With SevenNet-0 (machine-learned potential), we obtain for rhombohedral ordered Si₀.₅Sn₀.₅ (R3m) an energy of formation of 0.16 eV/atom.
Calculations on monoclinic B₂PAs (Pm) with HSE06@PBE yield a calculated smallest direct gap of 1.964 eV.
Calculations on Pb2TiSnO6 (P4/mmm) with DFT (PBEsol) yield a volume of 12.8 Å³/atom.
Calculations on B1 silver monobromide ((111) in-plane biaxial strain of -0.5%) with GFN1-xTB (tight binding) yield a calculated smallest direct gap of 3.075 eV. When unstrained AgBr (phase not stated) is measured, the smallest direct gap is 4.44 eV (4.2 K, exciton peak plus binding energy, optical absorption).
With PET-OMat-S (machine-learned potential), we obtain for MnP-type platinum monogermanide an energy of formation of -0.46 eV/atom. In the lab, PtGe (Pnma) shows a formation enthalpy of -90.79 kJ/mol (direct synthesis calorimetry).
Calculations on monoclinic LiFeTiO₄ (C2) with PBE+U yield a largest spin moment on one atom of 4.072 μB.
With PW91, we obtain for HfSiO4 (P2) a calculated smallest direct gap of 4.793 eV.
With MACE-MPA-0 (machine-learned potential), we obtain for orthorhombic ordered Cd₀.₇₅Hg₀.₂₅Se₀.₅Te₀.₅ (Pmm2) ((001) in-plane biaxial strain of -2%) an energy relative to the unstrained cell of 3.072 meV/atom and a mean in-plane stress, positive in tension of -0.739 GPa.
Calculations on hexagonal HfSiN₂ (P6̄m2) with DFT (PBE) yield a volume of 10.1 Å³/atom.
Calculations on trigonal InAl₅N₆ (P3m1) with DFT (r2SCAN) yield a density of 4.124 g/cm³, a mean distance to the nearest neighbour of 1.902 Å, a lattice constant a of 3.169 Å, a lattice constant c of 15.45 Å and a mean distance from the Al site to its 4 nearest neighbours of 1.910 Å.
With rev-vdW-DF2, we obtain for trigonal NbW₂MoS₈ (P3m1) a volume of 18.2 Å³/atom.
Calculations on monoclinic Na₂Fe₃P₂Cl₂ (C2/c) with DFT (PBEsol) yield an energy of formation of -0.35 eV/atom.
Calculations on hexagonal CaHgAs (P6₃/mmc) with SevenNet-0 (machine-learned potential) yield an energy of formation of -0.56 eV/atom.
Calculations on orthorhombic AuLiAl₄ (Cccm) with DFT (PBEsol) yield a volume of 16.1 Å³/atom.
With DFT (PBEsol), we obtain for Heusler Rh₂CuSn (Fm3̄m) a volume of 14.6 Å³/atom. In experiments on it, the volume is 14.51 Å³/atom (diffraction).
With DFT (PBEsol), we obtain for tetragonal Co₂Ni₃Si₁₀ (I4/mmm) (remark: without LO-TO splitting) a top optical phonon of 429 cm-1.
With DFT (LDA), we obtain for PtCu3Sn4 (P2/m) (-1% biaxial strain in the (010) plane) a mean in-plane stress, positive in tension of -1.512 GPa.
With PBE+D3(BJ), we obtain for ReMo3S8 (P-6m2) a density of 5.897 g/cm³, a mean distance to the nearest neighbour of 2.398 Å, a lattice constant a of 3.146 Å, a lattice constant c of 24.00 Å and a mean distance from the Re site to its 6 nearest neighbours of 2.397 Å.
Calculations on rhombohedral ordered W₀.₅Mo₀.₅S₂ (R3m) ((0001) in-plane biaxial strain of -2.4%) with PBE+D3(BJ) yield a lattice constant a of 3.079 Å, a lattice constant c of 36.53 Å, a density of 6.777 g/cm³, a mean distance to the nearest neighbour of 2.388 Å, a shortest distance from S to its first shell of neighbours of 2.384 Å and a longest distance from S to its first shell of neighbours of 2.393 Å.
With MACE-MPA-0 (machine-learned potential), we obtain for Al (Fm-3m) (+1% biaxial strain in the (001) plane) a volume of 16.6 Å³/atom. When unstrained Al (Fm-3m) is measured, the volume is 16.41 Å³/atom (diffraction).
With HSE06@PBE, we obtain for 4H-carborundum a calculated band gap of 3.18 eV. Experimentally, it has a band gap of 3.23 eV (4H, indirect).
With PBE0, we obtain for tetragonal ordered W₀.₅Mo₀.₅O₃ (P4/mmm) (P4/mmm chemical order, 33% hetero-pairs) (remark: doubtful: it includes the strain energy of another functional's geometry) an energy relative to the Fm-3m order of 0.041 meV/atom.
Calculations on tetragonal CaMnSO₂ (P4/mmm) with DFT (LDA) yield a density of states within about 0.4 eV of the Fermi level of 0.311 states/eV per atom and a largest spin moment on one atom of 2.175 μB.
With rSCAN, we obtain for B2 PdAl a volume of 14.3 Å³/atom.
Calculations on monoclinic Mo₃Mn₃Sn₂ (Pm) with MACE-MPA-0 (machine-learned potential) yield a shear modulus (Hill average) of 46.96 GPa and a Young's modulus (Hill average) of 123.8 GPa.
Calculations on orthorhombic ordered W₀.₅Mo₀.₅ (Cmmm) ((010) in-plane biaxial strain of +1.5%) with DFT (LDA) yield a longest distance from Mo to its first shell of neighbours of 2.753 Å and a strain normal to the (010) plane of -1.259 %.
With AM05, we obtain for cubic barium zirconium oxide (Pm3̄m) (+3% (001) biaxial strain, out-of-plane dimension fixed) a calculated band gap of 2.84 eV. Experimentally, unstrained BaZrO3 (cubic perovskite, Pm-3m) has a band gap of 5.3 eV.
Calculations on Al4TeSeO2 (Fmm2) with DFT (PBEsol) yield an energy of formation of -0.92 eV/atom.
With SevenNet-0 (machine-learned potential), we obtain for tetragonal CoNi₂Al₆ (I4/mmm) a bulk modulus of 131 GPa.
With DFT (PBE), we obtain for Y3Sc2AlN6 (P3m1) (P3m1 order with 21% unlike pairs) an energy relative to the P3m1 order with 29% unlike pairs of 3.206 meV/atom.
With DFT (PBEsol), we obtain for rhombohedral ordered Sc₀.₅In₀.₅N (R3̄m) ((0001) in-plane biaxial strain of +0.5%) an energy relative to the unstrained cell of 0.807 meV/atom and a mean in-plane stress, positive in tension of 2.134 GPa.
With GLLB-SC, we obtain for trigonal ordered W₀.₅Mo₀.₅Te₂ (P3̄m1) a mean electron mass of 0.50 m_e.